Q: What does PBE+U give for V2InScO8 (space group P-3m1, #164)?
A: The net magnetic moment μ is 0.0 μB per atom.

Q: What does DFT-PBEsol give for NiMnP (space group P-62m, #189) (biaxially strained by -1.6% in the (11-20) plane)?
A: The net magnetic moment μ is 0.7 μB per atom.

Task: estimate the PBE+U result for Co2Na11K3O9 (space group P3, #143).
Answer: net magnetic moment μ 0.2 μB per atom

Q: What does DFT-PBE give for MnCuSb (space group I-4m2, #119) (uniaxial strain ∥ [110]: -1%)?
A: The net magnetic moment μ is 0.0 μB per atom.

Q: What does DFT-PBE give for VMg7 (space group I4/mmm, #139) (biaxially strained by -2.4% in the (110) plane)?
A: The net magnetic moment μ is 0.0 μB per atom.

Task: estimate the DFT-PBE result for Zr2FeKO6 (space group Amm2, #38) (remark: not the ground state).
Answer: net magnetic moment μ 0.5 μB per atom

Q: What does DFT-PBE give for NiFe4 (space group Fmmm, #69) (biaxially strained by +2% in the (001) plane)?
A: The net magnetic moment μ is 2.0 μB per atom.
When unstrained Fe0.8Ni0.2 (alloy) is measured, the saturation moment per atom is 2.22 μB.

Task: estimate the DFT-PBEsol result for antiperovskite Mn3GaC (space group Pm-3m) (on the lattice of Mn3GaN).
Answer: net magnetic moment μ 0.8 μB per atom
Experimentally, unstrained Mn3GaC (cubic perovskite, Pm-3m) has a saturation moment per atom of 0.852 μB (ferromagnetic cubic phase).

Q: What does PBE+U give for CrCo4SbO8 (space group C2/m, #12)?
A: The net magnetic moment μ is 0.2 μB per atom.

Task: estimate the WC result for Al3Co3Ni2 (space group P4mm, #99).
Answer: net magnetic moment μ 0.4 μB per atom

Task: estimate the revTPSS result for PtCo2Fe3 (space group P2/m, #10).
Answer: net magnetic moment μ 2.0 μB per atom

Task: estimate the DFT-PBE result for SnWMn (space group P63/mmc, #194) (in the unit cell of MnFeSn).
Answer: net magnetic moment μ 0.7 μB per atom

Q: What does DFT (r2SCAN) give for Na2SrV2O7 (space group I4/mmm)?
A: The net magnetic moment μ is 0.0 μB per atom.

Q: What does revPBE give for PtCo6Fe (space group P4/mmm, #123) (biaxially strained by -0.75% in the (110) plane)?
A: The net magnetic moment μ is 1.6 μB per atom.

Task: estimate the DFT-PBEsol result for a two-dimensional structure of TiNiCdTe4 (+0.5% in-plane biaxial strain).
Answer: net magnetic moment μ 0.0 μB per atom

Q: What does PBE+D3(BJ) give for VMo3S4Se4 (space group P3m1, #156) (biaxially strained by +1% in the (0001) plane)?
A: The net magnetic moment μ is 0.1 μB per atom.

Q: What does PBE+rVV10L give for B2 MnNi (space group Pm-3m) (+2.4% biaxial strain in the (110) plane, other dimensions held) (remark: not the ground state)?
A: The net magnetic moment μ is 0.0 μB per atom.

Task: estimate the SCAN result for CuCoLa2Sb4 (space group P-4m2, #115).
Answer: net magnetic moment μ 0.2 μB per atom

Q: What does DFT-PBE give for Ni7Y3C2 (space group P63/mmc, #194)?
A: The net magnetic moment μ is 0.0 μB per atom.

Task: estimate the revTPSS result for FeLi2O2 (space group P-3m1, #164).
Answer: net magnetic moment μ 0.8 μB per atom

Q: What does DFT (r2SCAN) give for PVO4 (space group Cmmm, #65) (biaxially strained by +2.4% in the (001) plane)?
A: The net magnetic moment μ is 0.0 μB per atom.

Q: What does DFT-PBEsol give for Al6Ru4EuBa (space group P6/mmm, #191)?
A: The net magnetic moment μ is 0.6 μB per atom.

Q: What does AM05 give for PdCo (space group R-3m) (-2.25% biaxial strain in the (0001) plane) (remark: not the ground state)?
A: The net magnetic moment μ is 0.0 μB per atom.
Experiment gives unstrained PdCo (alloy, Fm-3m) a saturation moment per atom of 1.165 μB (magnetic induction).

Q: What does SCAN give for Fe2BiTiO6 (space group R3, #146) (at p = 3 GPa)?
A: The net magnetic moment μ is 0.0 μB per atom.